| Crystal | Symmetry | Case | Method | Remark | Result | measured |
|---|---|---|---|---|---|---|
| C$_2$N$_2$NbTaW$_2$ | Pm, No. 6 | 2/2 SL | DFT (r2SCAN) | - | formation energy -0.8 eV/atom | - |
| Co$_2$FeMnNi$_2$Pd$_2$ | Pmmm, No. 47 | 1/1 SL | DFT-PBEsol | - | magnetic moment 1.4 μB/atom | - |
| CuGaO$_2$ | P3m1, No. 156 | - | hybrid DFT (HSE06) | - | calculated band gap 0.0 eV | CuGaO2 (Pna21): band gap = 1.47 eV (powder, diffuse reflectance absorption edge) |
| CMo$_2$N$_3$Ti$_2$ | P3m1, No. 156 | - | DFT (r2SCAN) | doubtful | magnetic moment 0.2 μB/atom | - |
| CaCl2-type Br$_2$Ca | Pnnm, No. 58 | - | DFT (LDA) | - | hole mass (harmonic mean over directions) 0.818 m_e | - |
| CoNiCu | Imm2 | - | DFT-PBEsol | - | density of states within about 0.4 eV of the Fermi level 1.122 states/eV per atom; spin polarisation near the Fermi level -69.16 %; largest spin moment on one atom 1.634 μB | - |
| MnFeCo2Ni2 | P4mm | 1 + 1 superlattice | r2SCAN+rVV10 | - | calculated band gap 0.0 eV | - |
| NbSe$_2$TaTe$_2$ | P3m1, No. 156 | - | rev-vdW-DF2 | - | volume 25 Å³/atom | - |
| CoMnNi$_2$Pd$_2$Pt$_2$ | Pmmm, No. 47 | 2/2 SL | DFT-PBEsol | - | density of states within about 0.4 eV of the Fermi level 1.150 states/eV per atom; spin polarisation near the Fermi level -33.29 %; largest spin moment on one atom 3.521 μB | - |
| PtSe$_2$ | - | atomically thin sheet, parallel-stacked bilayer, Se on top of Pt | DFT (r2SCAN) | - | electron affinity 4.6 eV | - |
| CdHg$_4$S$_2$Te$_4$Zn | P3m1, No. 156 | 2/2 SL | PET-MAD-S 1.6 (machine-learned potential) | - | formation energy -0.3 eV/atom | - |
| S$_4$TiZr | P$\bar{3}$m1, No. 164 | - | DFT (LDA) | - | elastic constant C44 18.17 GPa; Poisson's ratio (Hill average) 0.207 | - |
| BAlSb2 | P3m1 | - | DFT-PBEsol | - | lattice constant a 3.969 Å; lattice constant c 6.798 Å; density 5.037 g/cm³; mean distance to the nearest neighbour 2.382 Å; mean distance from Sb to its 4 nearest neighbours 2.478 Å | - |
| PtNiCu | P3m1 | - | DFT-PBE | - | calculated band gap 0.0 eV | - |
| InTe | - | atomically thin sheet, bilayer, parallel stacking, Te over Te | PBEsol+D3 | - | calculated smallest direct gap 1.338 eV | - |
| HfZrSnSiO8 | I-4m2 | 1 + 1 superlattice | MACE-MPA-0 (machine-learned potential) | - | volume 12 Å³/atom | - |
| MoTe2 | - | sheet, two layers, turned 180°, Te over Mo | hybrid DFT (HSE06) | - | electron affinity 3.7 eV | - |
| CoTe$_2$ | - | atomically thin sheet, untwisted bilayer, Te over a subsurface Te site of the other layer | rev-vdW-DF2 | - | lattice constant a 3.701 Å; mean distance to the nearest neighbour 2.535 Å; height between the outermost atoms 8.358 Å; spacing of the two layers' centres 5.584 Å | - |
| CuHgLi$_2$Sb$_2$ | P3m1, No. 156 | 1/1 SL | rSCAN | - | volume 21 Å³/atom | - |
| KNaLi2Te2 | Pccm | 2 + 2 superlattice | MACE-MPA-0+D3(BJ) (machine-learned potential) | - | formation energy -1.1 eV/atom | - |
| Co$_2$Rh$_2$Ru$_2$TaTi | Pmmm, No. 47 | 2/2 SL | DFT-PBEsol | - | calculated band gap 0.0 eV | - |
| GeIn$_3$Mg$_3$Si | Pm, No. 6 | 1/1 SL | DFT-PBE | - | formation energy 0.0 eV/atom | - |
| Hg4TeSSe2 | P3m1 | 1 + 1 superlattice | PET-OMAD-S (machine-learned potential) | - | elastic constant C44 11.43 GPa; Poisson's ratio (Hill average) 0.379; longitudinal speed of sound in a polycrystal 2.849 km/s; transverse speed of sound in a polycrystal 1.256 km/s; elastic Debye temperature 136.9 K | - |
| S$_2$W | - | atomically thin sheet, two monolayers stacked with a 180° twist, sulfur above tungsten | DFT (LDA) | - | ionization potential 5.2 eV | - |